Computed values

Compound  Space group  System  Method  Remark  Calculated min. direct gap [eV]  measured
ordered Mg$_{0.875}$Zn$_{0.125}$O  Cmmm  -  HSE03  -  5.530  -
Sc3AlN4  P-43m  -1.5% uniaxial strain along [110]  B3LYP  -  4.095  -
InGa2P2As  P3m1  -  PBE  -  0.762  -
Pb$_3$CdS$_4$  Pmmm  +2% biaxial strain in the (001) plane, other dimensions held  RPBE  -  0.509  -
Rb2CO3  P63/mcm  -  rSCAN  -  4.493  -
21R-SiC  R3m  -  r²SCAN  -  3.384  SiC (3C, F-43m): smallest direct gap 6.0 eV (298 K)
ordered Sn$_{0.5}$Ge$_{0.5}$Se$_{0.25}$Te$_{0.75}$  -  2D sheet, +0.8% biaxial strain in its plane  HSE03  -  0.549  -
zinc-blende CdS  F-43m  -  HSE06@PBE  -  1.891  band gap 2.4 eV (zincblende, 300 K, direct)
ordered AlP$_{0.5}$As$_{0.5}$  R3m  +3% uniaxial strain along [0001]  LDA  -  1.752  -
Ni2In-type CaH2  P63/mmc  -  WC  -  2.184  -
ordered WS$_{1.75}$Se$_{0.25}$  P3m1  +1.6% uniaxial strain along [1-100]  PBE+D3(BJ)  -  1.288  -
Y3Sc3GaN7  R3m  on the lattice of Y3Sc3InN7  PBEsol  -  0.994  -
HfSi4C5  P3m1  -  rSCAN  -  1.637  -
WSeTe  P$\bar{3}$m1  -1% biaxial strain in the (0001) plane  HSE06@PBE  -  1.864  -
zinc-blende aluminium phosphide  F$\bar{4}$3m  -  LDA  -  3.233  smallest direct gap 3.6 eV (298 K, at zone centre)
ordered Sc$_{0.5}$In$_{0.5}$N  P4/mmm  +0.5% uniaxial strain along [001]  PBEsol  -  0.696  -
GeBi$_4$Te$_7$  P$\bar{3}$m1  -0.75% uniaxial strain along [1-100]  HSE06@PBE  -  0.692  unstrained GeBi4Te7 (P-3m1): band gap 0.21 eV (powder, temperature dependence of resistivity in the intrinsic region)
ordered Sn$_{0.125}$Si$_{0.875}$C  Pm  -  WC  -  1.552  -
ZnSnO3  R32  at 15 GPa  PBE+D3(BJ)  -  1.387  ZnSnO3 (R-3) at ambient pressure: band gap 3.7 eV (powder, optical absorption)
Cd$_3$S$_2$Se  P3m1  -1% biaxial strain in the (0001) plane  GW (G0W0@PBE)  -  1.256  -
barium copper sulfur fluoride (BaCuSF)  P4/nmm  -  LDA  -  1.449  band gap 3.2 eV (optical measurement)
zinc-blende cadmium telluride  F$\bar{4}$3m  -  B3LYP  -  1.536  band gap 1.5 eV (sphalerite, at Γ)
KLiTe  P4/nmm  -  HSEsol  -  3.266  -
wurtzite cadmium(II) oxide  P6$_3$mc  +3% biaxial strain in the (11-20) plane, other dimensions held  r²SCAN  doubtful: the gap is so narrow that the bands may be crossed or inverted  0.114  unstrained CdO (Fm-3m): smallest direct gap 2.2 eV